Computed values

[r2SCAN] CsFeAl2F9 [C2/c], temperature: 300 (remark: without scattering by spins): phonon thermal conductivity κph in the direction where it is highest, from the Boltzmann equation with r2SCAN at 300 K = 2.93 W/m-K, average lattice thermal conductivity κL at 300 K without isotope scattering (Boltzmann transport equation, r2SCAN) = 2.45 W/m-K, aa component of the lattice thermal conductivity tensor at 300 K (BTE with r2SCAN force constants) = 1.98 W/m-K, component of the lattice thermal conductivity tensor along b at 300 K (DFT-r2SCAN, BTE) = 2.46 W/m-K, κL,c(300 K) from DFT (r2SCAN) + phonon BTE = 2.93 W/m-K
[r2SCAN] ZrPtSn [F-43m], temperature: 300: phonon thermal conductivity κph in the direction where it is highest, from the Boltzmann equation with r2SCAN at 300 K = 16.74 W/m-K, average lattice thermal conductivity κL at 300 K without isotope scattering (Boltzmann transport equation, r2SCAN) = 17.66 W/m-K, r2SCAN BTE 4ph share of heat-carrying phonon scattering at T = 300 K = 5.2 %, mean free path above which phonons carry half of the heat at 300 K (Boltzmann transport, r²SCAN) = 62.6 nm, aa component of the lattice thermal conductivity tensor at 300 K (BTE with r2SCAN force constants) = 16.74 W/m-K, component of the lattice thermal conductivity tensor along b at 300 K (DFT-r2SCAN, BTE) = 16.74 W/m-K
[r2SCAN] Zn2SnSiAs4 [I-4]: phonon thermal conductivity κph in the direction where it is highest, from the Boltzmann equation with r2SCAN at 300 K = 15.11 W/m-K
[r²SCAN+rVV10] ZnSb2 (zinc antimonide) [P21/c], temperature: 300: phonon thermal conductivity κph in the direction where it is highest, from the Boltzmann equation with r2SCAN at 300 K = 9.02 W/m-K, average lattice thermal conductivity κL at 300 K without isotope scattering (Boltzmann transport equation, r2SCAN) = 6.90 W/m-K, r2SCAN BTE 4ph share of heat-carrying phonon scattering at T = 300 K = 12.5 %, mean free path above which phonons carry half of the heat at 300 K (Boltzmann transport, r²SCAN) = 144.1 nm, aa component of the lattice thermal conductivity tensor at 300 K (BTE with r2SCAN force constants) = 5.88 W/m-K, component of the lattice thermal conductivity tensor along b at 300 K (DFT-r2SCAN, BTE) = 5.77 W/m-K
[r2SCAN] LaGa(BO3)2 [R-3], temperature: 300: phonon thermal conductivity κph in the direction where it is highest, from the Boltzmann equation with r2SCAN at 300 K = 4.56 W/m-K, average lattice thermal conductivity κL at 300 K without isotope scattering (Boltzmann transport equation, r2SCAN) = 4.20 W/m-K, r2SCAN BTE 4ph share of heat-carrying phonon scattering at T = 300 K = 10.4 %, mean free path above which phonons carry half of the heat at 300 K (Boltzmann transport, r²SCAN) = 14.0 nm, aa component of the lattice thermal conductivity tensor at 300 K (BTE with r2SCAN force constants) = 4.56 W/m-K, component of the lattice thermal conductivity tensor along b at 300 K (DFT-r2SCAN, BTE) = 4.56 W/m-K
[r²SCAN+rVV10] Al5 Sb3 Te3 [Pmm2], temperature: 300: phonon thermal conductivity κph in the direction where it is highest, from the Boltzmann equation with r2SCAN at 300 K = 12.95 W/m-K, average lattice thermal conductivity κL at 300 K without isotope scattering (Boltzmann transport equation, r2SCAN) = 8.89 W/m-K, r2SCAN BTE 4ph share of heat-carrying phonon scattering at T = 300 K = 16.7 %, mean free path above which phonons carry half of the heat at 300 K (Boltzmann transport, r²SCAN) = 55.6 nm, aa component of the lattice thermal conductivity tensor at 300 K (BTE with r2SCAN force constants) = 12.95 W/m-K, component of the lattice thermal conductivity tensor along b at 300 K (DFT-r2SCAN, BTE) = 5.58 W/m-K
[r2SCAN] Al2 O6 Se1 [P-31m], temperature: 300: phonon thermal conductivity κph in the direction where it is highest, from the Boltzmann equation with r2SCAN at 300 K = 43.01 W/m-K, average lattice thermal conductivity κL at 300 K without isotope scattering (Boltzmann transport equation, r2SCAN) = 35.98 W/m-K, r2SCAN BTE 4ph share of heat-carrying phonon scattering at T = 300 K = 2.1 %, mean free path above which phonons carry half of the heat at 300 K (Boltzmann transport, r²SCAN) = 46.5 nm, aa component of the lattice thermal conductivity tensor at 300 K (BTE with r2SCAN force constants) = 31.25 W/m-K, component of the lattice thermal conductivity tensor along b at 300 K (DFT-r2SCAN, BTE) = 31.25 W/m-K
[r2SCAN] CdSiP2 chalcopyrite: phonon thermal conductivity κph in the direction where it is highest, from the Boltzmann equation with r2SCAN at 300 K = 13.09 W/m-K
[r2SCAN] rock salt BaPo, temperature: 300: phonon thermal conductivity κph in the direction where it is highest, from the Boltzmann equation with r2SCAN at 300 K = 5.59 W/m-K, average lattice thermal conductivity κL at 300 K without isotope scattering (Boltzmann transport equation, r2SCAN) = 5.60 W/m-K, r2SCAN BTE 4ph share of heat-carrying phonon scattering at T = 300 K = 18.6 %, mean free path above which phonons carry half of the heat at 300 K (Boltzmann transport, r²SCAN) = 31.1 nm, aa component of the lattice thermal conductivity tensor at 300 K (BTE with r2SCAN force constants) = 5.59 W/m-K, component of the lattice thermal conductivity tensor along b at 300 K (DFT-r2SCAN, BTE) = 5.59 W/m-K
[r²SCAN+rVV10] MgHg2ZnSe4 [I-42m], temperature: 300: phonon thermal conductivity κph in the direction where it is highest, from the Boltzmann equation with r2SCAN at 300 K = 1.26 W/m-K, average lattice thermal conductivity κL at 300 K without isotope scattering (Boltzmann transport equation, r2SCAN) = 1.05 W/m-K, Γ_4ph/Γ_total of heat-carrying phonons (r2SCAN+vdW, 300 K) = 37 %, mean free path above which phonons carry half of the heat at 300 K (Boltzmann transport, r²SCAN) = 6.8 nm, aa component of the lattice thermal conductivity tensor at 300 K (BTE with r2SCAN force constants) = 1.26 W/m-K, component of the lattice thermal conductivity tensor along b at 300 K (DFT-r2SCAN, BTE) = 1.26 W/m-K
[r²SCAN+rVV10] Cs2TlInSb2 [P-1], temperature: 300: phonon thermal conductivity κph in the direction where it is highest, from the Boltzmann equation with r2SCAN at 300 K = 0.67 W/m-K, average lattice thermal conductivity κL at 300 K without isotope scattering (Boltzmann transport equation, r2SCAN) = 0.58 W/m-K, r2SCAN BTE 4ph share of heat-carrying phonon scattering at T = 300 K = 8.5 %, mean free path above which phonons carry half of the heat at 300 K (Boltzmann transport, r²SCAN) = 14.4 nm, aa component of the lattice thermal conductivity tensor at 300 K (BTE with r2SCAN force constants) = 0.57 W/m-K, component of the lattice thermal conductivity tensor along b at 300 K (DFT-r2SCAN, BTE) = 0.62 W/m-K
[r2SCAN] Cu3TaTe4 (copper tantalum telluride) [P-43m], temperature: 300: phonon thermal conductivity κph in the direction where it is highest, from the Boltzmann equation with r2SCAN at 300 K = 4.42 W/m-K, average lattice thermal conductivity κL at 300 K without isotope scattering (Boltzmann transport equation, r2SCAN) = 4.48 W/m-K, r2SCAN BTE 4ph share of heat-carrying phonon scattering at T = 300 K = 8.4 %, mean free path above which phonons carry half of the heat at 300 K (Boltzmann transport, r²SCAN) = 69.7 nm, aa component of the lattice thermal conductivity tensor at 300 K (BTE with r2SCAN force constants) = 4.42 W/m-K, component of the lattice thermal conductivity tensor along b at 300 K (DFT-r2SCAN, BTE) = 4.42 W/m-K
[r2SCAN] BeGaAlO4 (beryllium gallium aluminum oxide) [Pnma], temperature: 300: phonon thermal conductivity κph in the direction where it is highest, from the Boltzmann equation with r2SCAN at 300 K = 20.15 W/m-K, average lattice thermal conductivity κL at 300 K without isotope scattering (Boltzmann transport equation, r2SCAN) = 16.22 W/m-K, r2SCAN BTE 4ph share of heat-carrying phonon scattering at T = 300 K = 3.2 %, mean free path above which phonons carry half of the heat at 300 K (Boltzmann transport, r²SCAN) = 67.1 nm, aa component of the lattice thermal conductivity tensor at 300 K (BTE with r2SCAN force constants) = 10.64 W/m-K, component of the lattice thermal conductivity tensor along b at 300 K (DFT-r2SCAN, BTE) = 17.38 W/m-K
[r2SCAN] β-Y2Si2O7, temperature: 300: phonon thermal conductivity κph in the direction where it is highest, from the Boltzmann equation with r2SCAN at 300 K = 10.63 W/m-K, average lattice thermal conductivity κL at 300 K without isotope scattering (Boltzmann transport equation, r2SCAN) = 8.46 W/m-K, r2SCAN BTE 4ph share of heat-carrying phonon scattering at T = 300 K = 14.3 %, mean free path above which phonons carry half of the heat at 300 K (Boltzmann transport, r²SCAN) = 39.7 nm, aa component of the lattice thermal conductivity tensor at 300 K (BTE with r2SCAN force constants) = 10.62 W/m-K, component of the lattice thermal conductivity tensor along b at 300 K (DFT-r2SCAN, BTE) = 6.35 W/m-K; vs measured: thermal conductivity = 5.4 W/(m K) (295 K)
[r2SCAN] B3 Be1 La1 O7 [Pc], temperature: 300: phonon thermal conductivity κph in the direction where it is highest, from the Boltzmann equation with r2SCAN at 300 K = 10.79 W/m-K, average lattice thermal conductivity κL at 300 K without isotope scattering (Boltzmann transport equation, r2SCAN) = 9.49 W/m-K, r2SCAN BTE 4ph share of heat-carrying phonon scattering at T = 300 K = 3.9 %, mean free path above which phonons carry half of the heat at 300 K (Boltzmann transport, r²SCAN) = 43.3 nm, aa component of the lattice thermal conductivity tensor at 300 K (BTE with r2SCAN force constants) = 7.60 W/m-K, component of the lattice thermal conductivity tensor along b at 300 K (DFT-r2SCAN, BTE) = 10.79 W/m-K
[r2SCAN] ScS2 [C2/m], temperature: 300: phonon thermal conductivity κph in the direction where it is highest, from the Boltzmann equation with r2SCAN at 300 K = 10.15 W/m-K, average lattice thermal conductivity κL at 300 K without isotope scattering (Boltzmann transport equation, r2SCAN) = 7.85 W/m-K, r2SCAN BTE 4ph share of heat-carrying phonon scattering at T = 300 K = 9.3 %, mean free path above which phonons carry half of the heat at 300 K (Boltzmann transport, r²SCAN) = 29.1 nm, aa component of the lattice thermal conductivity tensor at 300 K (BTE with r2SCAN force constants) = 3.73 W/m-K, component of the lattice thermal conductivity tensor along b at 300 K (DFT-r2SCAN, BTE) = 10.15 W/m-K